Computed values

With r²SCAN, we obtain for Pt2P3N (space group P21) (-4.5% uniaxial strain along [010], other dimensions held) (remark: without LO-TO splitting) an ω_max(Γ) of 748 cm-1.
With r²SCAN, we obtain for CsCl-type CoSi (space group Pm-3m) (remark: without LO-TO splitting) an ω_max(Γ) of 291 cm-1. Experiment gives CoSi (B20 cubic, P213) a highest zone-centre phonon of 423.4 cm⁻¹ (single crystal, 40 K, inelastic neutron scattering).
With GGA-PBEsol, we obtain for Ag5Al (space group P4/mmm) (under uniaxial strain of -0.75% in the [100] direction) (remark: without LO-TO splitting) an ω_max(Γ) of 252 cm-1.
With r²SCAN, we obtain for ZrRh2Ag (space group P4/mmm) (remark: without LO-TO splitting) an ω_max(Γ) of 210 cm-1.
Calculations on Ca2HfZrSbP3 (space group Pm) with PET-MAD-S 1.6 (machine-learned potential) (remark: without LO-TO splitting) yield an ω_max(Γ) of 312 cm-1.
With GGA-PBEsol, we obtain for K2MnI5Br (space group I4mm) (remark: without LO-TO splitting) an ω_max(Γ) of 246 cm-1.
With HISS, we obtain for CeSnO4 (space group P4/mmm) (-3% biaxial strain in the (001) plane) (remark: without LO-TO splitting) an ω_max(Γ) of 694 cm-1.
With r²SCAN, we obtain for BaSr2Cd2O5 (space group C2/m) (remark: without LO-TO splitting) an ω_max(Γ) of 432 cm-1.
Calculations on YZrLi2 (space group Fm-3m) with HISS (remark: without LO-TO splitting) yield an ω_max(Γ) of 374 cm-1.
Calculations on Al6PAs3Sb2 (space group P-4m2) with GGA-PBEsol (remark: without LO-TO splitting) yield an ω_max(Γ) of 404 cm-1.
With HSE06, we obtain for Ta3Tl (space group P4/mmm) (at a pressure of 3 GPa) (remark: without LO-TO splitting) an ω_max(Γ) of 191 cm-1.
Calculations on MgCd2Se2Te (space group Cmc21) with GGA-PBEsol (remark: without LO-TO splitting) yield an ω_max(Γ) of 281 cm-1.
Calculations on Mg2CdHg4S7 (space group R3m) (+1% (0001) biaxial strain) with PET-MAD-S 1.6+D3(BJ) (machine-learned potential) (remark: without LO-TO splitting) yield an ω_max(Γ) of 372 cm-1.
With PET-MAD-S 1.6 (machine-learned potential), we obtain for β-Sn (space group I41/amd) (under uniaxial strain of +0.5% in the [001] direction) (remark: without LO-TO splitting) an ω_max(Γ) of 116 cm-1. In experiments on unstrained Sn (β-Sn, I41/amd), the highest zone-centre phonon is 132.5 cm⁻¹ (Γ5 mode, neutron scattering).
With r²SCAN, we obtain for CuInSe2 (space group P-4m2) (+3% biaxial strain in the (001) plane) (remark: without LO-TO splitting) an ω_max(Γ) of 196 cm-1. Measurements on unstrained CuInSe2 (I-42d) find a highest zone-centre phonon of 212 cm⁻¹ (unpolarised far-infrared reflectivity).
With GGA-PBEsol, we obtain for Pb2GaNbO6 (space group I4/m) (remark: without LO-TO splitting) an ω_max(Γ) of 793 cm-1.
With r²SCAN, we obtain for NbIr3 (space group Pm-3m) (+0.75% biaxial strain in the (001) plane) (remark: without LO-TO splitting) an ω_max(Γ) of 166 cm-1.
With PET-OMat-S (machine-learned potential), we obtain for GaIn4As3P2 (space group R3m) (remark: without LO-TO splitting) an ω_max(Γ) of 309 cm-1.
With PET-OMAD-S (machine-learned potential), we obtain for TiIrRhPt (space group Pmmm) (remark: without LO-TO splitting) an ω_max(Γ) of 216 cm-1.
Calculations on MgZrAuZn (space group F-43m) (at the lattice parameters of MgZrAuAg) with PBEsol+SOC (remark: without LO-TO splitting) yield an ω_max(Γ) of 235 cm-1.
With GGA-PBEsol, we obtain for Cd3ZnS2Te2 (space group P3m1) (at a pressure of 6 GPa) (remark: without LO-TO splitting) an ω_max(Γ) of 340 cm-1.
With GGA-PBEsol, we obtain for Ga3SbTe2 (space group P-3m1) (remark: without LO-TO splitting) an ω_max(Γ) of 151 cm-1.
Calculations on GaAl3N4 (space group R-3m) with r²SCAN (remark: without LO-TO splitting) yield an ω_max(Γ) of 838 cm-1.
Calculations on ScYN2 (space group Pmm2) with r²SCAN (remark: without LO-TO splitting) yield an ω_max(Γ) of 635 cm-1.